Computed values

Co1 Tc1 Ti2 in Fm-3m; r²SCAN; volume: 13.9 Å³/atom
CuAlSe2 in Pmc21; HSE06+D3; volume: 21.0 Å³/atom; vs experiment: CuAlSe2 (I-42d): volume = 21.54 Å³/atom (diffraction)
Ag3 Hg1 Zn1 in P3m1; r²SCAN; volume: 17.8 Å³/atom
Hg4 O28 S5 Se3 in P1; HSE06+D3; volume: 16.4 Å³/atom